DFT results

hybrid DFT (HSE06) run on Al2O3 [R3m, rhombohedral] finished: atomic volume = 9.0 Å^3/atom; vs experimental value: Al2O3 (R-3c): volume 8.47 Å³/atom (diffraction)
DFT (PBEsol) run on WNi2Pd2 [Cm] finished: atomic volume = 13.0 Å^3/atom